27R-SiC (No. 160) (-2% uniaxial deformation along [0001]) was studied in PBEsol, where its volume equals 10 Å³/atom. As measured, unstrained SiC (27-layer polytype, R3m) has a volume of 10.34 Å³/atom (diffraction). Within LAK, Mg4RhAg (P4/mmm) (at 4.5 GPa) is found to have a volume of 17 Å³/atom. Within PBEsol, B₄N₂PAs (No. 160) (+1.6% uniaxial deformation along [112̄0]) is found to have a volume of 9 Å³/atom. Within rVV10, InGaSTe (No. 164) (biaxial ε∥ = -1%, (0001) plane) is found to have a volume of 29 Å³/atom. Cu₃PTe₄ (No. 215) was studied in r²SCAN, where its volume equals 26 Å³/atom. RhPdAg4 (Pmmm) was studied in PBEsol, where its volume equals 16 Å³/atom. Within SevenNet-l3i5 (machine-learned potential), Rh₂AgCu₃ (No. 123) (remark: doubtful: it relaxed to a cell whose proportions differ from the given one's by over 8%) is found to have a volume of 14 Å³/atom. Sn₇Ge (No. 8) (pressurized to 4 GPa) was studied in r²SCAN, where its volume equals 31 Å³/atom.